DFT results

Sb3AsS4Br3Cl in P1, (100) surface; r2SCAN+rVV10; surface energy: 0.2 J/m²
Mn7Ge2Si in I4/mmm; r2SCAN; energy of formation: -0.2 eV per atom
Ca2GaSbB4O12 in P-1, #2; r2SCAN; volume: 11 Å³ per atom
LiSrCaMg2AlN4 in P21/m; r2SCAN; energy of formation: -1.0 eV per atom
Zr6ThLa6SrN14 in R-3, #148, (3-1-24) surface plane; r2SCAN; work function: 1.6 eV
Sr3SbBr3 in I4_132, #214; r2SCAN; volume: 39 Å³ per atom
CuNbF8 in P21/c; r2SCAN+rVV10; volume: 13 Å³ per atom
NASICON Hf2Na4Si3O12; r2SCAN; density: 4.52 g/cm³; energy above competing phases: 0 meV/atom; cohesive energy: 6.11 eV/atom
TcB3O8 in P2_12_12_1, #19; r2SCAN+rVV10; energy of formation: -2.1 eV per atom
wurtzite-derived ZnSiN2; HSE06; calculated least direct gap: 5.17 eV
CaTa2O6 in Pnma; r2SCAN; electronic permittivity: 4.55; lowest optical vibration at Γ: 49 cm⁻¹; highest vibration at Γ, with the longitudinal shift: 906 cm⁻¹
TiNbB4 in Pmmm; LDA; energy of formation: -1.0 eV per atom
Bi8Ba8AtCl39 in P1, #1; HSEsol; calculated least direct gap: 2.89 eV; density: 4.13 g/cm³; energy above competing phases: 67 meV/atom
KNa3 in P63/mmc, (0001) surface; r2SCAN; surface energy: 0.2 J/m²
Sn2IrGe in P2_1/c, #14; r2SCAN; bulk modulus: 85 GPa
Pt7MgLu6 in R-3, #148, (3-1-21) surface plane; r2SCAN; surface energy: 1.4 J/m²
MgZnBe2Se4 in Pc, carriers: holes; HSE06 with spin-orbit coupling where it matters, averaged at 300 K, over all directions; mean hole mass in HSE06: 0.83 mₑ
Be2RuH6 in R-3, #148; r2SCAN; density: 2.99 g/cm³; cohesive energy: 3.21 eV/atom
C14 Zn2Mg; PBEsol; volume: 16 Å³ per atom [experiment: volume = 16.23 Å³/atom (diffraction)]
M'-TaYO4 in P2/c, #13, (010) surface plane, against: SiC; r2SCAN; semilocal ionisation energy: 7.88 eV; semilocal electron affinity: 3.24 eV
TaHfSe4 in P2/m, #10; r2SCAN+D4; calculated band gap: 0.0 eV
RhPO4 in Imma, #74, (110) surface plane; r2SCAN; surface energy: 1.1 J/m²
GaAlSe3 in R3m; HSE06; calculated least direct gap: 2.32 eV
MgBeTe2 in I-42d, Li on Be's site; r2SCAN, against HSE06's band edges; dopant acceptor level above the valence-band top: 0.45 eV; defect's deepest level, from the nearer band edge: 0.45 eV
TiSi6B4H16F24 in I222, #23; r2SCAN+rVV10; energy of formation: -2.0 eV per atom
CuRuZrSc in P4/nmm, #129, compare: mixture; PBEsol; band gap in PBEsol: 0.00 eV
IrCuTe4 in P2/m, #10, (110) surface plane; learned potential, on a structure that it relaxed and DFT didn't; adsorption energy of CO by a learned potential, on a structure that it relaxed and DFT didn't: -1.53 eV
SnMnSb2 in I-42d, #122; r2SCAN+rVV10; shear modulus: 16 GPa; Young's modulus: 43 GPa
Mn4NiSb2 in I4/mcm; r2SCAN; bulk modulus: 72 GPa
KCuThS3 in Cmcm; r2SCAN; shear modulus: 17 GPa; Young's modulus: 45 GPa
KBaBiB2O6 in C2/m, #12, (001) surface plane, against: Si; r2SCAN+rVV10; semilocal ionisation energy: 4.12 eV; semilocal electron affinity: 0.65 eV
Zr4Sc8Cs3O8N8 in P321, #150; r2SCAN+rVV10; net moment: 0.0 μB per atom